Calculated properties

Compound, Symmetry, Case, experiment, Functional, Remark, Formation energy [eV per atom]
C3HfNbTa, P3m1, -, -, r2SCAN, doubtful: it includes the strain energy of another functional's geometry, -0.88
Mg8ZnCdO10, P2/m, -, -, MACE-MPA-0 (machine-learned potential), -, -2.50
AsBaMoO8P, Cm, -, -, PW91, -, -2.00
Cu2InAlO4, R-3m, -, -, SevenNet-0 (machine-learned potential), -, -1.54
InBGa4Al6Sb12, Cm, -, -, PW91, doubtful: it includes the strain energy of another functional's geometry, -0.11
BiFS2Sr, P4/nmm, -, -, LDA, doubtful: it includes the strain energy of another functional's geometry, -1.95
ordered GaTe0.25Se0.75, Cm, -, -, LDA, doubtful: it includes the strain energy of another functional's geometry, -0.46
B2Ga3In3N8, Cm, -, -, PET-MAD-S 1.6 (machine-learned potential), -, -0.28
β-GaSe, P63/mmc, "sheet, 1 layer", -, LDA, doubtful: it includes the strain energy of another functional's geometry, -0.50
ordered Hf0.5Ti0.5O2, C2/m, -, "HfTiO4 (orthorhombic alpha-PbO2 type, disordered, Pbcn): formation enthalpy -2034 kJ/mol (powder, 298 K, oxide-melt solution calorimetry with tabulated oxide enthalpies)", WC, doubtful: it includes the strain energy of another functional's geometry, -3.41
ClFe2P, P4mm, "ultrathin sheet, 1 layer", -, rev-vdW-DF2, doubtful, -0.04
MoS3Te3W2, -, ultrathin sheet, -, r2SCAN, doubtful: it includes the strain energy of another functional's geometry, -0.44
Y2CaSe4, Fd-3m, -, -, PET-MAD-S 1.6 (machine-learned potential), -, -2.19
C7Si5, P1, -, -, SCAN, -, 0.74
ordered Sn0.1Ge0.1Si0.8, P1, -, -, AM05, doubtful: it includes the strain energy of another functional's geometry, 0.04
In2Ni3Sb2, C2/m, -, -, PET-OMat-S (machine-learned potential), -, -0.19
GeSi3Sn2, P3m1, -, -, LDA, doubtful: it includes the strain energy of another functional's geometry, 0.11
Ti3Ta2Ru5, P2/m, -, -, MACE-MPA-0 (machine-learned potential), -, -0.60
InGa3Al4N8, P1, -, -, BLYP, doubtful: it includes the strain energy of another functional's geometry, -1.02
CaCdI4, P2/m, -, -, PET-MAD-S 1.6+D3(BJ) (machine-learned potential), -, -1.54
MoS2Te2W, Pm, "ultrathin sheet, 1 layer", -, LDA, doubtful: it includes the strain energy of another functional's geometry, -0.54
AlB8GaLu2, Amm2, -, -, vdW-DF-C09, doubtful: it includes the strain energy of another functional's geometry, -0.46
ordered NiGe0.5Si0.5, Pmc2_1, -, -, revPBE, doubtful: it includes the strain energy of another functional's geometry, -0.28
ordered GaTe0.5Se0.5, P6_3mc, -, -, r2SCAN+D3(BJ), -, -0.52
Ga3PAsSb, P3m1, -, -, PBEsol, -, -0.22
AlCuInNi, I4/mmm, -, -, PBE, -, -0.14
ordered In0.5Ga0.5Sb, Pmn2_1, -, -, PBEsol, -, -0.09
FeCo8Se8, Fm-3m, -, -, PET-OMat-S (machine-learned potential), -, -0.21
CdMg7S6Se4Zn2, P1, -, -, PET-OMat-S (machine-learned potential), -, -1.15
CHf4N3, Pm-3m, -, -, LDA, -, -1.96
RbFe2Bi2, I4/mmm, -, -, PBE, doubtful: it includes the strain energy of another functional's geometry, 0.18
1T-PtSSe, -, "ultrathin sheet, 1 layer", -, LDA, doubtful: it includes the strain energy of another functional's geometry, -0.37